Calculated properties

Ba1 Hf1 O6 Sr1 Ti1 (Cm), -2% uniaxial strain along [001] / GGA-PBE / cell volume per atom: 13 Å³/atom
Bi2 Cl1 O4 Y1 (P4/mmm) / GGA-PBEsol / cell volume per atom: 16 Å³/atom [lab value: volume 16.46 Å³/atom (diffraction)]
Ga2 Se5 Zn2 (P-3m1) / PBE+D3(BJ) / cell volume per atom: 20 Å³/atom
Hf4 Nb1 (P-3m1), at 1 GPa / PET-OMat-S (machine-learned potential) / cell volume per atom: 22 Å³/atom
Hg1 O14 P4 V2 (P-1) / AM05 (remark: doubtful) / cell volume per atom: 12 Å³/atom [lab value: volume 12.29 Å³/atom (diffraction)]
La1 Mg1 O4 Y1 (I4mm), at 2 GPa / PET-MAD-S 1.6 (machine-learned potential) / cell volume per atom: 12 Å³/atom
Mg3 S1 Se2 (P3m1), -1% uniaxial strain along [11-20] / GGA-PBE / cell volume per atom: 25 Å³/atom
O8 Si3 Ti1 (R3m), R3m order with 50% unlike pairs / GGA-PBE / cell volume per atom: 19 Å³/atom
MgS (P63mc) / PET-MAD-S 1.6 (machine-learned potential) / cell volume per atom: 23 Å³/atom [lab value: MgS (Fm-3m): volume 17.61 Å³/atom (diffraction)]
Ag6 Bi1 Ga1 (Pmm2) / GGA-PBEsol / cell volume per atom: 19 Å³/atom
ordered Ta0.5Nb0.5Co3 (P-6m2), +2.4% biaxial strain in the (0001) plane / PET-MAD-S 1.6 (machine-learned potential) / cell volume per atom: 12 Å³/atom
elpasolite Rb2NaAlF6 / TPSS / cell volume per atom: 15 Å³/atom